Calculated properties

compound	symmetry	case	functional	remark	result	experimental value
CaB2ZrS3O3	#1	-	r²SCAN+D3(BJ)	-	hole effective mass (harmonic mean over directions) 1.258 m_0	-
kesterite-type Cu2ZnGeTe4	-	-	MACE-MPA-0 (machine-learned potential)	without LO-TO splitting	highest-frequency Γ mode without LO–TO splitting 188 cm⁻¹	-
orthorhombic PtSi	Pnma	+1% uniaxial strain along [001]	r²SCAN+SOC	-	cell volume per atom 15.1 Å3/atom	unstrained PtSi (Pnma): volume = 14.79 Å³/atom (diffraction)
Ag4TiTe4	#121	-	HSE06	-	calculated Eg (direct) 1.860 eV; hole effective mass (harmonic mean over directions) 0.880 m_0; GH 12.80 GPa; Young's modulus (Voigt–Reuss–Hill average) 34.17 GPa; C11 50.28 GPa; C12 26.48 GPa	-
La3Si2N3O4	#119	-	PBEsol	without LO-TO splitting	highest-frequency Γ mode without LO–TO splitting 954 cm⁻¹	-
TiHfAu	P4/nmm	-	SevenNet-0 (machine-learned potential)	doubtful: it relaxed to a cell whose proportions differ from the given one's by over 8%	lowest optical phonon frequency at Γ (imaginary shown as negative) 49.92 cm⁻¹	-
CsRbY2Se4	#187	-	PBEsol	-	static dielectric constant ε0 12.4	-
CdHgZn4S6	#156	-	r²SCAN	without LO-TO splitting	highest-frequency Γ mode without LO–TO splitting 337 cm⁻¹	-